Calculated properties

* otherwise clean 1 ML Ge/Si(001)-(2×1), reaction PH* → P* + H* (decomposition of an adsorbed fragment; the group's H moves to a surface Ge atom that is two bonds from its site) bridging the two atoms of one dimer (Ge and Ge), lateral cell area of 2.36 nm²: rev-vdW-DF2//r²SCAN+rVV10 (remark: not checked against measurements) ΔrE 0.31 eV
* polar orthorhombic (Pca21) HfO2 with Lu on 18.8% of the cation sites and compensating vacancies on 4.69% of the O sites, stress-free, one quasi-random Hf26Lu6O61 cell, single domain, axis 1 the long one and 3 along the polarization as counted from fluorite: r²SCAN+rVV10 (remark: not checked against measurements; the polar phase is strongly distorted; a more distorted form of the stress-free polar phase is lower) piezoelectric coefficient e33 0.32 C/m², piezoelectric coefficient e31 1.17 C/m², piezoelectric coefficient e32 -0.07 C/m², piezoelectric coefficient e15 0.42 C/m², piezoelectric coefficient e24 0.92 C/m²
* W [Im-3m], in compression along [110], other stresses relaxed: r²SCAN initial modulus of elasticity 417 GPa
* two-atom system of uncharged Sc and Ru in free space, lowest state found, a positive value means Ru is the positive end of the dipole: scalar-relativistic r²SCAN dipole at 1.2 Å internuclear separation -3.70 D, dipole at 1.3 Å internuclear separation -3.98 D, dipole at 1.4 Å internuclear separation -3.71 D, dipole at 1.5 Å internuclear separation -3.20 D, dipole at 1.6 Å internuclear separation -2.71 D, dipole at 1.8 Å internuclear separation -2.11 D
* clean Si(001)-2×1, reaction AsH3(g) → AsH2* + H* (dissociative adsorption; AsH2 goes to the Ga atom and H to the Si atom) at the two atoms of one dimer (bare Si and bare Ga), 2.36 nm² cell: HSE06-D3(BJ)//r²SCAN+rVV10 (remark: not checked against measurements; the adsorbed state is at another site) E_ads of the unreacted molecule (negative = bound) -1.09 eV
* disordered RuO2 layer on Ru(0001), with 3.8 OH per nm² (a model of ruthenium's native oxide) versus amorphous SiO2 with 4.1 OH per nm², initial uptake of tricarbonyl(trimethylenemethane)ruthenium after the inhibitor (dimethylamino)trimethylsilane (100 Pa; a full layer wherever it stays), precursor pressure of 10 Pa: transition-state theory on r²SCAN+rVV10 (no better than guessing on published processes) (remark: this method missed its lab check on sticking probabilities; first steps on ideal surfaces, not a film's selectivity; one patch of a glass that a learned potential made; the limits are for a further step that takes 1 s or no time; the reference surface relaxed to a lower form; the slab has a lower form; this approach missed its lab check on selectivity; uptake on SiO2 is rough; uptake on oxidised Ru is rough) lower bound on log10 of the oxidized Ru:SiO2 uptake-rate ratio at 150 °C 9.6, lower bound on log10 of the oxidized Ru:SiO2 uptake-rate ratio at 250 °C 7.8, log10(rox-Ru/r_SiO2) upper bound (150 °C) 13.2, log10(rox-Ru/r_SiO2) upper bound (250 °C) 12.7
* hexagonal BN, O dopant on a N site (O(N)), at the chemical-potential limit giving the lowest formation energy, Δμ(O) = -4.17 eV, Δμ(N) = -2.61 eV (elemental references): r²SCAN+rVV10 with HSE06 band edges (remark: not checked against measurements) E_f(q = +1, EF = E_VBM) -1.54 eV, E_f(q = -1, EF = E_VBM) 7.74 eV, formation energy with the Fermi level at midgap 1.21 eV
* the gas-phase dissociative electron attachment e⁻ + GaF3(thf) → GaF2(thf)⁻ (as loosely held pieces) + F, thf: tetrahydrofuran: PBE0-D3(BJ)//ωB97X-D3(BJ) (remark: not checked against measurements) thermodynamic threshold (T = 0 K) 3.13 eV
* the reaction Ni(C2H5)Cl* → NiCl* + C2H5* on Al/Ni-terminated NiAl(110): r²SCAN+rVV10//rev-vdW-DF2 (remark: this method puts whole depositions too far uphill) energy change of the surface reaction, each species adsorbed on its own 0.66 eV
* bare Mo(110) versus amorphous Si3N4 with 4.3 NH2 and 4.3 NH per nm², initial uptake of Mo(CO)6 after the inhibitor pyrrole (100 Pa; a full layer wherever it stays), precursor pressure of 10 Pa: transition-state theory on optB88-vdW//r²SCAN+rVV10 (no better than guessing on published processes) (remark: r2SCAN+rVV10 missed its lab check on sticking probabilities; first steps on ideal surfaces, not a film's selectivity; one patch of a glass that a learned potential made; the slab has a lower form; this approach missed its lab check on selectivity; uptake on Mo(110) may be too low; uptake on Si3N4 is rough) log10 of the ratio of the uptake rate on Mo(110) to that on Si3N4 at 150 °C -0.3, log10 of the ratio of the uptake rate on Mo(110) to that on Si3N4 at 250 °C -0.9, log10 of the ratio of the uptake rate on Mo(110) to that on Si3N4 at 350 °C -1.2
* gas-phase negative ion formation via e⁻ + OsO3F → OsO3⁻ + F: PBE0-D3(BJ)//ωB97X-D3(BJ) (remark: not checked against measurements) thermodynamic threshold (T = 0 K) 0.30 eV
* a-GaZnO (Ga:Zn = 1:2), O atom (bonded to 2 Ga and 2 Zn at 1.83 to 2.13 Å), pristine, quenched model 1: HSE06 on r²SCAN geometries (remark: such values missed their lab check; a learned potential made the glass) ¹⁷O NMR quadrupolar coupling parameter C_Q -2.73 MHz
* elementary step Mo(NH)I3* → MoI3* + NH* on the Mo/N termination of β-Mo2N(001): harmonic transition-state theory on optB88-vdW//rev-vdW-DF2 (remark: the same calculation in rev-vdW-DF2 missed its lab check on barriers; only an estimate, as no saddle converged) log10 of the reverse reaction rate per site in s⁻¹ at unit coverages and 300 °C 7.6
* 4H-SiC [P63mc], Ni on Si's site, 4H polytype, charge -2, spin 1, on the hexagonal site of Si, about C3v symmetry, nucleus: C with 3 Si at 1.82 to 1.83 Å and 1 Ni at 2.02 Å, 2.02 Å from the atom with the most spin, mean of 3 alike: HSE ¹³C hyperfine tensor eigenvalue with the smallest absolute value 5.22 MHz, principal ¹³C hyperfine coupling constant of intermediate magnitude 6.53 MHz, largest-magnitude principal component of the carbon-13 HFC tensor 17.8 MHz, core polarisation term of the ¹³C isotropic HFCC -3.55 MHz
* gas-phase dissociative ionization e⁻ + Nb(NtBu)Br → Nb(NtBu)⁺ + Br + 2 e⁻: B2GP-PLYP-D3(BJ)//ωB97X-D3(BJ) (remark: not checked against measurements) thermodynamic threshold (T = 0 K) 10.62 eV
* electron-impact cracking of IrClBr3 gas to IrClBr2⁺ + Br + 2e⁻: r²SCAN-D4//ωB97X-D3(BJ) (remark: not checked against measurements; a ground state's spin is unsure) thermodynamic threshold (T = 0 K) 10.96 eV
* Ti2AlN [P6_3/mmc], Co dopant on a Ti site (Co(Ti)): RPBE on r²SCAN geometries (remark: not checked against measurements) dissolution energy of Co with elemental bulk Co and Ti as reference states 2.47 eV
* clean Ru(0001), reaction Ru(tmm)(CO)3 → C7H5O3Ru* + H* (by C-H scission; Ru(tmm)(CO)3 = tricarbonyl(trimethylenemethane)ruthenium) at a full inhibitor layer of pyridine (bound by pyridine → pyridine*; 2.5 per nm²), 1.57 nm² supercell, gas pressure 10 Pa: transition-state theory on optB88-vdW//r²SCAN+rVV10 (remark: not checked against measurements; an unconfirmed saddle; the inhibitors move aside, over an unknown barrier; with estimated vibrations) Arrhenius activation energy of the reaction from the adsorbed state at 250 °C 1.18 eV, log10 of the first-order rate constant for reaction of the adsorbed species, in s⁻¹, at 250 °C 1.1, log10 of the back-reaction rate constant in s⁻¹ at 250 °C 4.0, log10 of the reaction probability per surface collision at 250 °C -10.5
* Ti at the coincidence interface of Cu(001) with TiN(001), substituting on the most compressed Cu site, one solute atom per 0.83 nm², matched at 13:9 surface cells, rotated by 33.7°, TiN strained by 1.5% and 1.5%: r²SCAN (remark: not checked against measurements; an idealized interface, with no sites tried inside the TiN) dopant or impurity segregation energy, bulk Cu substitutional site as zero (negative if trapped) -0.24 eV
* initially bare Al(110), after adsorbing 2.2 Br per nm², removal of one surface atom as AlBr(g), 0.90 nm² cell: RPBE//r²SCAN+rVV10 (remark: not checked against measurements; an upper bound) minimum removal energy over the sites sampled, any ligands coming from the surface 1.71 eV
* orthorhombic BaCeO3 [Pnma]: DD-PBE0 on r²SCAN+rVV10 geometries calculated bandgap energy 4.18 eV [experiment: optical gap = 4.1 eV (at an unstated temperature, by optical absorption spectroscopy)]
* α-quartz SiO2 [P3221], vacancy of O next to a vacancy of Si, net spin 0 μB at charge +2 and 1 μB at charge +1, in a metastable form at charge +2: HISS (remark: a lower electronic state was found; it has rearranged away from the named sites; one charge is never the lowest (negative U); an unsure charge correction; such values missed their lab check) vertical emission energy for radiative capture of an electron by the defect in charge state +2 2.99 eV, vertical photoionisation energy for hole release from charge state +2 5.99 eV
* layer of atomic tantalum adsorbed on the nitrogen-terminated (10-11) face of ε-TaN, lateral cell area: 1.12 nm²: r²SCAN+rVV10//rev-vdW-DF2 (remark: not checked against measurements; at best metastable in rev-vdW-DF2) average formation energy per adsorbate at a coverage of 15.2 nm⁻², relative to bulk Ta 0.61 eV, average formation energy per adsorbate at a coverage of 16.1 nm⁻², relative to bulk Ta 0.83 eV
* an isolated pair of neutral Ar and Xe atoms, lowest electronic state found, spin-unrestricted: scalar-relativistic Hartree-Fock (remark: unlike r2SCAN's) net number of unpaired electrons at 0.35 Å 2, net number of unpaired electrons at 1.3 Å 0.00
* two-atom system of uncharged Ga and Nb in free space, lowest-energy state found, zero impact parameter, as a function of c.m. collision energy: scalar-relativistic MP2 (remark: not checked against measurements; less sure, as one determinant describes the pair poorly) distance of closest approach r0 at E = 1 eV 1.925 Å, distance of closest approach r0 at E = 3 eV 1.800 Å, distance of closest approach r0 at E = 10 eV 1.597 Å
* gaseous Re(OH)2⁻, quintet, anion of: dihydroxorhenium: PBE0-D3(BJ)//ωB97X-D3(BJ) triplet energy relative to the quintet (without ZPE) 0.37 eV
* atomic H adsorbed on Co(0001), with a full layer of H in fcc hollows, surface coverage 1.19 /nm²: rev-vdW-DF2 length of the shortest adsorbate-to-surface H-Co bond 1.73 Å
* amorphous multicomponent oxide with In, Ga and Zn cations in a mole ratio of 1:2:1, H atom (of a hydroxyl; nearest O at 0.975 and 1.82 Å; its O has Ga at 1.93 Å (which has 5 O), In at 2.33 Å (4 O)) at interstitial H (charge -1; as a hydroxyl; nearest metals Ga at 2.5 Å, Ga at 2.6 Å, Zn at 2.6 Å, In at 2.8 Å and Ga at 2.8 Å): LAK on r²SCAN geometries (remark: such values missed their lab check, which had only other elements; a learned potential made the glass; it may ionize in a larger cell; metals trap two of the electrons, and in HSE06 such forms are almost never as stable as charge +1) C_Q (e²qQ/h) of ²H 0.253 MHz, ηQ 0.04
* wurtzite GaN alloyed with Mg at 2.08% of the metal sites and O at 2.08% of the non-metal sites, zero pressure, single Ga47MgN47O SQS realization, uniform (no nucleation or domain walls) switching through the layered hexagonal structure: r²SCAN (remark: not checked against measurements) energy barrier to polarisation reversal, ΔEb 473.6 meV per formula unit, end-point energy difference of the switching path (final minus initial) at fixed dopant arrangement 0.0 meV per formula unit
* the gas-phase dissociative ionization e⁻ + SnMe3(SiH3) → SnMe2(SiH3)⁺ + CH3 + 2 e⁻: B2GP-PLYP-D3(BJ)//ωB97X-D3(BJ) (remark: not checked against measurements) thermodynamic threshold (T = 0 K) 9.22 eV
* one sulfur atom on suspended graphene containing a single carbon vacancy, transition-state structure for through-plane transport: r²SCAN+rVV10 net spin moment 0.00 μ_B
* a-InZnO (In:Zn = 1:3), O atom (bonded to 3 In and 1 Zn at 2.15 to 2.17 Å), pristine, quenched model 4: HSE06 on r²SCAN geometries (remark: such values missed their lab check; a learned potential made the glass) ¹⁷O NMR quadrupolar coupling parameter C_Q 1.86 MHz